DFT results

| Formula | Space group | Case | Method | Remark | Result | expt. |
|---|---|---|---|---|---|---|
| Ni3AuGe6 | R-3m | - | DFT-PBE | - | highest spin magnetic moment among all atomic sites 0.000 μB | - |
| RuCo3 | R-3m | -3% (0001) biaxial strain, out-of-plane dimension fixed | optB88-vdW | - | net magnetization 0.89 μB per atom | - |
| Ba2ZrTiO6 | P4/mmm | +0.75% axial strain in the [110] direction | MACE-MPA-0 (machine-learned potential) | - | volume 14.4 Å3/atom | - |
| Pb2P2S7 | C2 | -0.5% axial strain in the [001] direction | DFT-PBE | doubtful: it relaxed to a cell whose proportions differ from the given one's by over 8% | direction-averaged hole mass mh (harmonic mean) 1.033 m_0; E_strain 0.027 meV per atom; uniaxial stress σ (positive in tension) -0.093 GPa | - |
| ψ-Au3In2 | - | -1% axial strain in the [11-20] direction | DFT-PBE | - | density of states within about 0.2 eV of the Fermi energy 0.297 states/eV per atom; E_strain 0.058 meV per atom; uniaxial stress σ (positive in tension) 0.055 GPa | - |
| CuVS2 | P-3m1 | - | hybrid DFT (HSE06) | not the ground state | highest spin magnetic moment among all atomic sites 1.753 μB | - |
| AgCuAl2 | Pmm2 | - | EAM (force field) | doubtful: it relaxed to a cell whose proportions differ from the given one's by over 8% | minimum optical phonon frequency ω_min at the Γ point (imaginary modes negative) 101.7 1/cm | - |
| CsCl-type LiAg | Pm-3m | - | SevenNet-0 (machine-learned potential) | - | volume 16.1 Å3/atom | volume 15.90 Å³/atom (diffraction) |
| NiAsS3 | - | sheet | DFT-PBE | - | electron affinity 5.00 eV | - |
| InB2Sb3 | Imm2 | - | PET-MAD-S 1.6 (machine-learned potential) | - | heat of formation 0.28 eV/atom | - |
| gamma-indium monoselenide | - | - | PET-OMAD-S+D3(BJ) (machine-learned potential) | - | minimum optical phonon frequency ω_min at the Γ point (imaginary modes negative) 30.56 1/cm | - |
| ZnRuP2 | R3m | - | DFT-PBEsol | - | a-axis lattice constant 3.721 Å; cell length c 18.42 Å; mass density 5.153 g cm⁻³; ⟨dNN⟩ 2.259 Å | - |
| Fe3AlSi | Pm-3m | - | PET-OMat-S (machine-learned potential) | - | minimum optical phonon frequency ω_min at the Γ point (imaginary modes negative) -72.67 1/cm | - |
| MoNi2Si6 | P-3m1 | at a pressure of 5 GPa | DFT (r2SCAN) | - | theoretical band-gap energy 0.00 eV | - |
| scandium oxide (Sc2O3) | R-3c | at a pressure of 15 GPa | DFT-PBEsol | - | volume 10.7 Å3/atom | Sc2O3 (Ia-3) at ambient pressure: volume 11.92 Å³/atom (diffraction) |
| GeSiO4 | Fmmm | at a pressure of 3 GPa | DFT-PBE | - | theoretical lowest direct bandgap 3.839 eV | - |